DFT results

[RPBE] calcium lead zirconium oxide (CaPbZr2O6) (space group #38), at 8 GPa: theoretical energy band gap = 3.10 eV
[HSE06@PBE] ordered Hf0.5Zr0.5O2 (space group #59), -3% biaxial strain in the (001) plane, other dimensions held: theoretical energy band gap = 6.32 eV
[GW (G0W0@PBE)] CuAu-ordered GaP0.5As0.5 (space group #115), -0.5% biaxial strain in the (001) plane: theoretical energy band gap = 1.34 eV [experiment: unstrained GaP0.5As0.5 (alloy, F-43m): band gap 2.0 eV (300 K)]
[HSE06@PBE] WSeTe (space group #164): theoretical energy band gap = 0.97 eV
[DFT-r2SCAN] Hf2N2O (space group #11): theoretical energy band gap = 1.67 eV
[GW (G0W0@PBE)] indium gallium aluminum arsenide (InGaAlAs3) (space group #156): theoretical energy band gap = 0.63 eV
[GW (G0W0@LDA)] γ-silver sulfide iodide: theoretical energy band gap = 0.94 eV [experiment: Ag3SI (β, Pm-3m): optical gap 1.11 eV (298 K, annealed, photoacoustic spectroscopy)]
[DFT-PBE] Ca3In2As4 (space group Pnnm), +3% biaxial strain in the (010) plane, other dimensions held (remark: doubtful: so small a gap may close between the k-points): theoretical energy band gap = 0.06 eV
[DFT-HSE06] P-gold(I) bromide: theoretical energy band gap = 2.21 eV
[HSE06@PBE] lithium tantalum niobium oxide (Li2TaNbO6) (space group #225), at 5 GPa: theoretical energy band gap = 3.89 eV
[HSE06@PBE] 6H-zinc sulphide (space group #186), -4.5% uniaxial strain along [0001], other dimensions held: theoretical energy band gap = 3.25 eV [experiment: unstrained ZnS (6H, P63mc): band gap 3.84 eV]
[r2SCAN+rVV10] Ga3In2P5 (space group R3m): theoretical energy band gap = 1.06 eV [experiment: Ga0.6In0.4P (alloy, F-43m): optical gap 1.85 eV (approximate, 3.5-4 nm film made by ion implantation on GaP(111), optical absorption)]
[PW91] niobium phosphide (space group #216): theoretical energy band gap = 0.00 eV [experiment: NbP (non-centrosymmetric tetragonal, I41md): band gap 0 eV (metallic, no gap)]
[DFT-r2SCAN] scandium yttrium nitride (Sc6YN7) (space group #166): theoretical energy band gap = 0.33 eV
[WC] cadmium sulphide (space group #186): theoretical energy band gap = 0.95 eV [experiment: CdS (phase not stated): band gap 2.4 eV (direct, bulk)]
[DFT (LDA)] Fe (space group Fm-3m) (remark: doubtful): theoretical energy band gap = 0.00 eV [experiment: Fe (phase not stated): band gap 0 eV (a metal, no gap)]
[PBE0] SnSSe (space group #8), Cm order with 42% unlike pairs: theoretical energy band gap = 2.03 eV [experiment: SnSSe (alloy, P-3m1): band gap 1.59 eV (nanostructure, diffuse reflectance)]
[DFT-PBEsol] thallium gallium titanium sulfide (TlGaTi2S6) (space group #25) (remark: doubtful: the gap is so narrow that the bands may be crossed or inverted): theoretical energy band gap = 0.13 eV
[GLLB-SC] 3C-silicon carbide (space group #216): theoretical energy band gap = 2.50 eV [experiment: band gap 2.3 eV]
[DFT-PBEsol] sodium tetrachloroindate (space group #166), at 4.5 GPa: theoretical energy band gap = 2.05 eV
[r2SCAN+rVV10] ordered ZnS0.5Te0.5 (space group #160): theoretical energy band gap = 0.76 eV [experiment: ZnS0.5Te0.5 (alloy): band gap 2.36 eV]
[DFT-HSE06] scandium aluminum oxide (ScAl3O6) (space group #164): theoretical energy band gap = 5.85 eV
[HSE06@PBE] K4Li2AsP (space group Amm2), +3% biaxial strain in the (001) plane, other dimensions held: theoretical energy band gap = 1.19 eV
[LDA (VWN)] Co2NiSi6 (space group I4/mmm): theoretical energy band gap = 0.00 eV
[PBE+D3(BJ)] Sn3S4Se2 (space group #8): theoretical energy band gap = 0.87 eV
[DFT (LDA)] B6N5Sb (space group #155): theoretical energy band gap = 0.67 eV
[GLLB-SC] BaCaHfTiO6 (space group #82), at 10 GPa: theoretical energy band gap = 5.44 eV
[HSE06@PBE] In3GaSe3S (space group #156): theoretical energy band gap = 1.14 eV
[HSE06@PBE] platinum tin sulfide (PtSnS) (space group #198), +3.38% shear strain between [110] and [001]: theoretical energy band gap = 0.98 eV
[r2SCAN+rVV10] ordered Sn0.25Ge0.75Se (space group #9): theoretical energy band gap = 0.84 eV
[PBE+U] GeSc2TiO6 (space group #146), -1% biaxial strain in the (0001) plane: theoretical energy band gap = 1.81 eV
[GW (G0W0@PBE)] wurtzite aluminum arsenide (space group #186): theoretical energy band gap = 2.37 eV [experiment: AlAs (F-43m): band gap 2.2 eV (0 K)]